Computed values

Within hybrid DFT (HSE06), Ag3CuSe2 in R32 (-1% (11-20) biaxial strain) is found to have a calculated direct gap Eg,dir of 0.773 eV, a total energy per atom referenced to zero strain of 1.171 meV per atom and a mean in-plane normal stress in the tension-positive convention of -0.870 GPa.
SiC2N4 in Pn-3m was studied in B1WC, where its calculated direct gap Eg,dir equals 5.614 eV.
As measured, BN (hexagonal (layered), P63/mmc) has a smallest direct gap of 6.42 eV (film, 300 K, photocurrent excitation spectroscopy). Within hybrid DFT (HSE06), body-centered tetragonal boron nitride is found to have a calculated direct gap Eg,dir of 7.330 eV and a directionally averaged hole effective mass (harmonic mean) of 0.648 m_e.
Within r2SCAN+rVV10, Sc2SeTe2 in R3m is found to have a calculated direct gap Eg,dir of 1.320 eV.
Within HSEsol, La2AsN in P4/mmm (+1.2% strain applied along the [110] axis) (remark: doubtful: the gap is so narrow that the bands may be crossed or inverted) is found to have a calculated direct gap Eg,dir of 0.087 eV.
When unstrained InGaO3 (β-Ga2O3 type, C2/m) is measured, the band gap is 3.3 eV (approximate). InGaO3 in P61 (-2% strain applied along the [0001] axis) was studied in HSEsol, where its calculated direct gap Eg,dir equals 3.564 eV.
BeZn3S3Se in P3m1 was studied in DFT (LDA), where its calculated direct gap Eg,dir equals 2.435 eV.
Sc5Ga3N8 in Cmm2 was studied in DSH, where its calculated direct gap Eg,dir equals 2.400 eV.
PbB2O3F2 in P31m was studied in hybrid DFT (HSE06), where its calculated direct gap Eg,dir equals 7.068 eV and its directionally averaged hole effective mass (harmonic mean) equals 1.597 m_e.
Sn4Pb2STe5 in P3m1 (+3% strain applied along the [11-20] axis) was studied in PBE0, where its calculated direct gap Eg,dir equals 1.116 eV.
Sc6AsN5 in P31m (-0.5% biaxial strain in the (0001) plane) was studied in DFT (LDA), where its calculated direct gap Eg,dir equals 1.758 eV.
K2SrNb2O7 in I4/mmm was studied in MS2, where its calculated direct gap Eg,dir equals 2.056 eV.